Simulation summary

VMoGe4 in P21/m (uniaxially strained by -3% along [100]) was studied in DFT-PBE, where its V/N equals 15.8 A^3/atom.
Within DFT-HSE06, PbTiO2Te in P4/mmm is found to have a calculated band gap of 0.00 eV.
In2AlP2As in Cm was studied in DFT-PBEsol, where its min. Al–1NN distance equals 2.360 Å and its distance from Al to its farthest first-shell neighbor equals 2.453 Å.
Within TPSS, α-elemental tin in Fd-3m is found to have a V/N of 36.2 A^3/atom. In experiments on it, the volume is 34.19 Å³/atom (diffraction).
Within PBE0@PBE, zirconium(IV) chloride (ZrCl4) in P2/c (uniaxially strained by -4.5% along [010]) is found to have a calculated Eg (direct) of 5.807 eV.
Within DFT-PBE, ordered MgS0.5Se0.5 in P3m1 is found to have a formation energy of -1.34 eV atom⁻¹.
Nb2W3C2N3 in P-6m2 was studied in SCAN, where its electronic density of states near the Fermi level (within about 0.2 eV) equals 0.232 states/eV per atom.
WC-type niobium mononitride was studied in PET-OMat-S (machine-learned potential), where its V/N equals 11.1 A^3/atom. As measured, it has a volume of 10.44 Å³/atom (diffraction).
TiO2 in Fd-3m was studied in PET-MAD-S 1.6 (machine-learned potential), where its V/N equals 24.2 A^3/atom. Experiment gives TiO2 (P42/mnm) a volume of 10.40 Å³/atom (diffraction).
Within LAK, NbZr3Si2Ge2 in Pm is found to have a V/N of 18.1 A^3/atom.
alpha-magnesium dihydride was studied in DFT-PBEsol, where its V/N equals 10.0 A^3/atom. Experimentally, it has a volume of 10.27 Å³/atom (diffraction).
Within DFT-r2SCAN, α′-CoFe is found to have a magnetization M of 2.38 μB/atom. Experiment gives it a saturation moment per atom of 2.4 μB (nearly complete atomic order).
Within DFT-r2SCAN, gallium(III) nitride (GaN) in Fm-3m (lattice parameters set to AlN values) is found to have a calculated Eg (direct) of 5.315 eV. In experiments on unstrained GaN (P63mc), the band gap is 3.39 eV (300 K).
TaMoS2Se2 in P3m1 was studied in r2SCAN+rVV10, where its electronic density of states near the Fermi level (within about 0.4 eV) equals 0.322 states/eV per atom.
Within PET-OMat-S (machine-learned potential), Sc4Al3N7 in Cm is found to have a G_Hill of 147.8 GPa and a Hill-averaged Young's modulus of 357.8 GPa.
Pd6Ge2Si in P-6 was studied in DFT-PBEsol, where its electronic density of states near the Fermi level (within about 0.2 eV) equals 0.222 states/eV per atom.
Si2GeO6 in C2 was studied in DFT-r2SCAN, where its V/N equals 12.9 A^3/atom.
Within WC, zinc-blende ZnS in F-43m (+1% uniaxial strain along [111]) is found to have a V/N of 19.4 A^3/atom. As measured, unstrained ZnS (F-43m) has a volume of 19.09 Å³/atom (diffraction).
Ga2Al3As4P in R3m was studied in GFN1-xTB (tight binding), where its G_Hill equals 30.56 GPa, its Hill-averaged Young's modulus equals 79.05 GPa, its single-crystal elastic constant C11 equals 111.6 GPa, its single-crystal elastic constant C12 equals 44.12 GPa, its single-crystal elastic constant C13 equals 36.23 GPa and its single-crystal elastic constant C33 equals 117.4 GPa.
Within PBE+D3, CuBiSe2 in Pmmn (ε_biax = +2.4% in the (010) plane) is found to have an electronic density of states near the Fermi level (within about 0.2 eV) of 0.273 states/eV per atom.
Within DFT-r2SCAN, In4NP2Sb in P-4m2 (+6.75% shear strain between [001] and [100]) is found to have an energy relative to the unstrained structure of 13.05 meV atom⁻¹ and a shear stress component of 2.499 GPa.
Within LAK, Pb2C in Imm2 (at 4 GPa) is found to have a calculated band gap of 0.00 eV.
Within DFT-PBEsol, Mg3ZnSn2O8 in R-3m (uniaxially strained by +0.8% along [0001]) is found to have a cell length a of 6.080 Å, a c lattice constant of 14.95 Å, a ρ_calc of 5.241 g/cm³, an average nearest-neighbour interatomic distance of 2.010 Å, a min. O–1NN distance of 1.978 Å and a distance from O to its farthest first-shell neighbor of 2.103 Å.
Within DFT (LDA), ZrCo6Ge3Si3 in P-6m2 (uniaxially strained by +1.6% along [1-100]) is found to have an electronic density of states near the Fermi level (within about 0.4 eV) of 0.671 states/eV per atom, an energy relative to the unstrained structure of 2.851 meV atom⁻¹ and a σ (uniaxial, tension positive) of 4.772 GPa.